{"compound": "NiAl8Si7O28", "space_group": "P1", "method": "DFT-r2SCAN", "D_calc [g/cm3]": 3.25, "energy above the lowest-energy combination of other phases [meV per atom]": 62, "crystal binding energy relative to isolated atoms [eV per atom]": 6.26}
{"compound": "orthorhombic C₂HfNb₂", "space_group": "#71", "method": "the RPA on formation and cohesion (on r2SCAN's orbitals)", "energy of formation from the elements within the RPA [eV per atom]": -0.73, "E_coh (RPA) [eV per atom]": 7.62}
{"compound": "α-GeO₃Sr", "measured": "band gap = 5.2 eV (optical transmission); GeO3Sr (cubic perovskite, Pm-3m): smallest direct gap = 3.5 eV", "method": "QSGW with the vertex", "E_g (QSGW with vertex corrections) [eV]": 7.77, "minimum direct band gap from QSGW with vertex corrections [eV]": 7.83}
{"compound": "CaC2-III", "space_group": "C2/m", "system": "(10-1) surface", "method": "r2SCAN+rVV10", "E_surf [J/m2]": 0.66}